Formula & Symmetry & System & Theory & Remark & Result & observed \\
\hline
Ta-Ag compound Ta2Ag & P4/nmm & - & r²SCAN & without LO-TO splitting & highest Γ-point phonon frequency 183 cm-1 & - \\
yttrium scandium gallium nitride YScGaN3 & P3m1 & - & PET-OMat-S (machine-learned potential) & - & atomic volume 12.0 Å^3/atom & - \\
WTiRh6 & P-6m2 & - & MACE-MPA-0 (machine-learned potential) & - & atomic volume 14.3 Å^3/atom & - \\
ThCr2Si2-type BaRh2As2 & - & - & r²SCAN & - & phonon-limited basal-plane resistivity at 300 K 36.84 μΩ·cm; ρ_ph(300 K) along c 43.80 μΩ·cm; EPC constant λ 0.517; conduction-electron mean free path at 300 K 4.083 nm & - \\
Mo3SnS7Te & P3m1 & - & r²SCAN+rVV10 & - & formation energy -0.69 eV per atom & - \\
YHBr2 & P6_3/mmc & -2.4% equibiaxial strain in (0001) & B3PW91 & - & calculated E_gap 4.95 eV & - \\
Au7Rh & Fm-3m & - & PBEsol & - & EPC constant λ 0.241; conduction-electron mean free path at 300 K 12.11 nm & - \\
CsHO & Cmc2_1 & +1.5% equibiaxial strain in (001) & DD-r²SCANH & - & calculated smallest direct gap 7.415 eV & - \\
Fe-Co-Ga compound FeCo3Ga4 & P4/mmm & - & r²SCAN & doubtful & calculated E_gap 0.00 eV & - \\
Cu3ScAl2O6 & C2/m & - & r²SCAN-L & doubtful: it includes the strain energy of another functional's geometry & formation energy -2.31 eV per atom & - \\
Cr-Pb compound CrPb4 & Im-3m & - & AM05 & not the ground state & calculated E_gap 0.00 eV & - \\
NaLi2YP2 & P-3m1 & - & r²SCAN & - & lowest zone-center optical phonon frequency (negative if imaginary) 135.8 cm-1; average electronic part of the relative permittivity 8.850; orientationally averaged refractive index in the long-wavelength limit 2.975 & - \\
lead hafnium titanium oxide Pb2HfTiO6 & Imm2 & - & r²SCAN & without LO-TO splitting & highest Γ-point phonon frequency 797 cm-1 & - \\
Ti-Zr-Zn compound TiZrZn2 & Fm-3m & - & HSE06 & - & calculated E_gap 0.00 eV & - \\
zirconium hafnium titanium oxide ZrHfTiO & Immm & - & LDA & - & density of electronic states g(E) within roughly 0.4 eV on either side of the Fermi level 0.591 states/eV per atom & - \\
In2O3 & C2/m & +3% uniaxial strain along [100] & PET-OMAD-S (machine-learned potential) & - & E_strain 3.460 meV/atom; σ_uniaxial (tensile > 0) 1.428 GPa & - \\
beryllium gold vanadium oxide BeAuVO4 & I-4 & - & r²SCAN+D3(BJ) & doubtful & orientationally averaged effective hole mass (harmonic average) 2.264 mₑ & - \\
hafnium cobalt nitride Hf2CoN & Cmcm & - & PET-OMat-S (machine-learned potential) & - & atomic volume 14.0 Å^3/atom & - \\
YTiGe & P4/nmm & - & r²SCAN & - & atomic volume 21.0 Å^3/atom & volume 20.85 Å³/atom (diffraction) \\
scandium gold germanide ScAuGe & F-43m & uniaxial [111] strain of -1.6% & evGW0@r²SCAN & - & calculated E_gap 0.30 eV & - \\
GaAlS2Se & Cm & uniaxial [010] strain of -2.4% & LDA & - & calculated smallest direct gap 1.669 eV & - \\
Mg5S3Se2 & I-4m2 & - & LDA & - & formation energy -1.43 eV per atom & - \\
Rh-Sn compound Rh3Sn & P6_3/mmc & lattice parameters set to Ni3Sn values & r²SCAN & - & phonon-limited basal-plane resistivity at 300 K 20.84 μΩ·cm; ρ_ph(300 K) along c 9.747 μΩ·cm; EPC constant λ 0.399; conduction-electron mean free path at 300 K 7.480 nm & - \\
Zn7S2Se3Te2 & R3m & - & PBEsol & - & atomic volume 23.0 Å^3/atom & - \\
scandium aluminum nitride ScAlN2 & P3m1 & uniaxial strain ∥ [11-20]: -2.25%, transverse dimensions constant & r²SCAN & - & mean nearest-neighbor separation 1.925 Å; shortest bond length from Sc to its first coordination sphere 2.011 Å; maximum first-shell bond length around scandium 2.148 Å & - \\
Sn2GePb5 & R3m & - & TM & doubtful: it includes the strain energy of another functional's geometry & formation energy 0.35 eV per atom & - \\
magnesium lead iodide MgPb2I6 & C2/m & uniaxial strain ∥ [010]: +3%, transverse dimensions constant & r²SCAN+D3(BJ) & - & lowest zone-center optical phonon frequency (negative if imaginary) 15.20 cm-1 & - \\
Ta3Nb3As3SbP2 & C2 & - & PBEsol & - & bulk modulus K 182 GPa & - \\
InGa2AlAs4 & Cm & - & HSE06 & - & calculated E_gap 1.31 eV & - \\
strontium platinum oxide SrPt3O6 & Cmmm & - & LDA & doubtful: it includes the strain energy of another functional's geometry & formation energy -1.34 eV per atom & - \\
MoNiAl2 & Fm-3m & - & HSE06 & - & lowest zone-center optical phonon frequency (negative if imaginary) 196.2 cm-1 & - \\
LaCr2Si2C & P4/mmm & uniaxial [001] strain of +1% & r²SCAN & - & lowest zone-center optical phonon frequency (negative if imaginary) 159.8 cm-1 & - \\